Within hybrid DFT (HSE06), the ordered Mg0.75Hg0.25S (100) surface (space group Pmn2_1) (outermost layer Mg2S2, subsurface MgHgS2, from the bulk band edges) is found to have an electron affinity χ of 3.7 eV.
Within r2SCAN with HSE06 band edges, an iron-on-sodium substitution in NaPbB5O9 (space group P2_1/c) (growth conditions most conducive to defect formation) (remark: further charges may be stable) is found to have a defect formation energy of the +2 charge state for EF at the valence band edge of -3.35 eV, a defect formation energy of the +1 charge state for EF at the valence band edge of -1.77 eV, a defect formation energy of the 0 charge state for EF at the valence band edge of 2.19 eV, a defect formation energy of the -1 charge state for EF at the valence band edge of 7.42 eV, a defect formation energy of the -2 charge state for EF at the valence band edge of 12.46 eV and a defect formation energy of the -3 charge state for EF at the valence band edge of 18.04 eV.
the ordered Hg0.25Zn0.75Se (110) surface (space group Pmn2_1) (outermost layer Se, subsurface Zn and Se) was studied in r2SCAN+rVV10, where its vertical relaxation of surface selenium (negative towards the centre of the slab) equals 0.11 angstrom.
N vacancy in Mg2GeSiN4 (space group Pmn21) (site 2a at 0 0.64 0.65, in the growth that favours it most) was studied in r2SCAN with HSE06 band edges (remark: further charges may be stable), where its formation energy for EF in the middle of the band gap equals 2.15 eV.
Mg on Tb's site in Tb3ONSe2 (space group C2/m) (site 4i at 0.19 0 0.68) was studied in r2SCAN with HSE06 band edges (remark: further charges may be stable), where its number of unpaired electrons outside 4f shells in charge state 0 equals 1 and its number of unpaired electrons outside 4f shells in charge state -1 equals 0.00.
A chlorine-on-oxygen substitution in palmierite-type Sr3(PO4)2 (6c (0, 0, 0.33)) was studied in hybrid DFT (HSE06), where its (+/−) thermodynamic transition level above the valence band edge equals 4.72 eV and its (+/−) thermodynamic transition level below the conduction band edge equals 2.72 eV.
Within DFT (r2SCAN), a self-localized electron in DyMoO4Cl (space group C2/m) is found to have an EST of 0.74 eV, a trap level below the conduction band edge of 1.93 eV, a structural distortion energy ΔE_dist of 1.19 eV and a hopping barrier of 0.52 eV.
Within PBE0, an oxygen interstitial complexed with a carbon-on-aluminum substitution in corundum (Al2O3) is found to have a (2+/+) thermodynamic transition level above the valence band edge of 1.95 eV, a (+/−) thermodynamic transition level above the valence band edge of 3.37 eV and a (−/3−) thermodynamic transition level above the valence band edge of 5.83 eV.
Within r2SCAN with HSE06 band edges, a tellurium-on-antimony substitution in half-Heusler VRuSb (space group F-43m) (growth conditions most conducive to defect formation) is found to have a defect formation energy of the +1 charge state for EF at the valence band edge of 0.01 eV and a defect formation energy of the 0 charge state for EF at the valence band edge of 1.17 eV.
Within r2SCAN with HSE06 band edges, Li on Ca's site in Ca2GeO4 (space group Pnma) (site 4a at 0 0 0) (remark: further charges may be stable) is found to have an E_ZPL (electron capture, initial charge 0) of 3.68 eV, a relaxation energy for electron capture in charge state 0 of 1.21 eV, a ⟨ħω⟩ (e⁻ capture, initial q = 0) of 58 meV, a Huang–Rhys factor S (lower bound, electron capture, q = 0) of 21.0, a classical energy barrier to non-radiative electron capture by the defect in charge state 0 of 1.26 eV and a luminescence peak if a centre of charge 0 captures an electron radiatively of 2.47 eV.
Ba vacancy in Ba2CaTeO6 (space group Fm-3m) was studied in r2SCAN with HSE06 band edges (remark: further charges may be stable), where its E_ZPL (electron capture, initial charge -1) equals 4.19 eV, its relaxation energy for electron capture in charge state -1 equals 1.06 eV, its ⟨ħω⟩ (e⁻ capture, initial q = -1) equals 52 meV, its Huang–Rhys factor S (lower bound, electron capture, q = -1) equals 20.2, its classical energy barrier to non-radiative electron capture by the defect in charge state -1 equals 2.31 eV and its luminescence peak if a centre of charge -1 captures an electron radiatively equals 3.13 eV.
Ru vacancy in RuTe2 (space group Pa-3) was studied in r2SCAN with HSE06 band edges (remark: further charges may be stable), where its number of unpaired electrons (q = +2) equals 2.
Within r2SCAN with HSE06 band edges, a vacant arsenic site in Mg2AsN3 (space group Cmc2_1) (chemical potentials set by the host's decomposition products) (remark: further charges may be stable) is found to have a defect formation energy of the +3 charge state for EF at the valence band edge of 1.84 eV, a defect formation energy of the +2 charge state for EF at the valence band edge of 2.62 eV, a defect formation energy of the +1 charge state for EF at the valence band edge of 3.33 eV, a defect formation energy of the 0 charge state for EF at the valence band edge of 5.62 eV, a defect formation energy of the -1 charge state for EF at the valence band edge of 7.73 eV and a defect formation energy of the -2 charge state for EF at the valence band edge of 11.41 eV.
Within r2SCAN+rVV10 with HSE06 band edges, P on Si's site in Ca2SiSe4 (space group Pnma) (in the growth that favours it most) is found to have a formation energy for EF in the middle of the band gap of 1.28 eV.
Within r2SCAN with HSE06 band edges, a copper-on-magnesium substitution in MgSeO4 (space group Cmcm) is found to have a full width at half maximum of the emission band at room temperature for hole capture at charge -1 of 0.56 eV.
BaYAgSe3 (space group Cmcm) was studied in r2SCAN+rVV10, where its calculated band-gap energy equals 1.6 eV.
the Y2Rh2In3 (001) surface (space group C2/m) (outermost layer a half-occupied layer of In, subsurface Y) was studied in DFT (r2SCAN), where its work function φ equals 3.9 eV.
Within hybrid DFT (HSE06), Pb3(PO4)2 (space group C2/c) is found to have a calculated 1L band gap of 4.83 eV.
Migration of the copper interstitial in monoclinic HfO2 (charge state +1) was studied in hybrid DFT (HSE06) (remark: this method missed its lab check), where its E_mig (within the (1 0 0) plane) equals 1.90 eV.
the Ca5Pd2In (110) surface (space group I4/mcm) (outermost layer Pd, subsurface Ca4Pd2) was studied in DFT (r2SCAN), where its work function φ equals 3.3 eV.
Within r2SCAN with HSE06 band edges, a chlorine-on-oxygen substitution in gahnite (ZnAl2O4) (remark: further charges may be stable) is found to have a number of unpaired electrons (q = +1) of 0.00 and a number of unpaired electrons (q = 0) of 1.
Within r2SCAN+rVV10 with HSE06 band edges, antisite tellurium on the zinc sublattice in defect chalcopyrite ZnGa2Te4 is found to have a (−/2−) thermodynamic transition level above the valence band edge of 1.45 eV and a (−/2−) thermodynamic transition level below the conduction band edge of 0.35 eV.
Within r2SCAN with HSE06 band edges, Sm on Zr's site in monoclinic ZrO2 (space group P21/c) (in the growth that favours it most) (remark: further charges may be stable) is found to have a formation energy for EF in the middle of the band gap of 0.37 eV.
Interstitial hydrogen complexed with a silver-on-zinc substitution in B4 ZnO was studied in PBE0, where its (+/0) thermodynamic transition level above the valence band edge equals 0.94 eV.
the NaGaH4 (001) surface (space group Cmcm) (outermost layer H, subsurface NaGaH2, from the bulk band edges) was studied in hybrid DFT (HSE06), where its ionization energy equals 7.3 eV.
Within r2SCAN+rVV10, NH4NaSO4·2H2O (space group P212121) is found to have a calculated band-gap energy of 5.7 eV.
Within hybrid DFT (HSE06), a random substitutional alloy of Hg0.933Ge0.067Te (space group F-43m) is found to have a calculated band-gap energy of 0.3 eV.
the δ-Sb2Te (01-11) surface (outermost layer Te, subsurface Sb) was studied in r2SCAN+rVV10, where its work function φ equals 4.3 eV.
Antisite phosphorus on the aluminum sublattice in ordered In0.5Al0.5P (space group P-4m2) was studied in hybrid DFT (HSE06), where its E_ZPL (electron capture, initial charge +2) equals 1.17 eV, its relaxation energy for electron capture in charge state +2 equals 0.33 eV, its ⟨ħω⟩ (e⁻ capture, initial q = +2) equals 34 meV, its Huang–Rhys factor S (lower bound, electron capture, q = +2) equals 9.6, its classical energy barrier to non-radiative electron capture by the defect in charge state +2 equals 0.55 eV and its luminescence peak if a centre of charge +2 captures an electron radiatively equals 0.85 eV.
the Cu3Au-type TiPt3 (110) surface (outermost layer 2 Pt, subsurface TiPt) was studied in DFT (r2SCAN), where its work function φ equals 5.0 eV. As measured, TiPt3 (Pm-3m) has a work function of 5.02 eV (single crystal, (111) face, ultraviolet photoelectron spectroscopy).
the Mg4Pd3Au (01-18) surface (space group R-3m) (outermost layer Mg4Pd3Au, subsurface Mg4Pd3Au) was studied in DFT (r2SCAN), where its vertical relaxation of surface magnesium (negative towards the centre of the slab) equals 0.07 angstrom, its vertical relaxation of surface palladium (negative towards the centre of the slab) equals -0.18 angstrom and its vertical relaxation of surface gold (negative towards the centre of the slab) equals -0.10 angstrom.
Within DFT (r2SCAN), a neutral vacant copper site in Gd2CuO4 (space group I4/mmm) (Cu-rich regime) is found to have a defect formation energy (no ionic relaxation) of 2.84 eV.